Calculated properties

- Zr2SiAsTe2 (P-4m2): HSE06+D3(BJ) lowest optical phonon at the zone centre (negative if imaginary) 80.76 cm⁻¹
- nickel germanide (Pm-3m): PET-OMat-S (machine-learned potential) volume 13.1 Å³/atom; vs experiment: NiGe (Pnma): volume = 13.40 Å³/atom (diffraction)